{"compound": "β-silver aluminum oxide", "method": "PBEsol+D3(BJ)", "computed widest gap near the Fermi level [eV]": 0.732, "computed gap between filled and empty levels [eV]": 0.732, "experimental value": "optical gap 2.8 eV (give or take 0.1, at an unstated temperature, by diffuse reflectance, on a powder)"}